DFT results

Crystal & Space group & System & experiment & Functional & Result \\
\hline
α-PbO2 & Pbcn & -0.8% uniaxial strain along [100] & unstrained PbO2 (β, P42/mnm): optical gap 1.7 eV & r2SCAN meta-GGA & theoretical energy gap 0.0 eV \\
tetragonal MoNi$_{2}$Cu & I4/mmm, #139 & at the lattice parameters of MoPd$_{2}$Cu & - & r2SCAN meta-GGA & density of electronic states g(E) within roughly 0.2 eV on either side of the Fermi level 0.878 states/eV per atom; Fermi velocity averaged over the Fermi surface 2.137 10⁵ m/s; spin polarization around the Fermi energy 43.50 %; maximum site-projected spin moment 0.628 μ_B \\
NbVO5 & P4/nmm & +2% uniaxial strain along [001] & - & DFT (PBEsol) & directionally averaged hole effective mass (harmonic mean) 2.115 m_0 \\
monoclinic C$_{8}$H$_{20}$AuF$_{6}$N$_{4}$P & C2/m, #12 & under 4 GPa pressure & C8H20AuF6N4P (C2/m): a = 12.255, b = 7.216, c = 8.599 Å (single crystal, 90 K, single-crystal X-ray diffraction, on the paper's own axes) & HSE06+D3 & lattice parameter along the a axis 11.88 Å; cell parameter along the b axis 6.533 Å; lattice parameter c 8.172 Å; ρ 2.718 g/cc; mean nearest-neighbor separation 1.216 Å; d$_{min}$(Au–first shell) 2.037 Å \\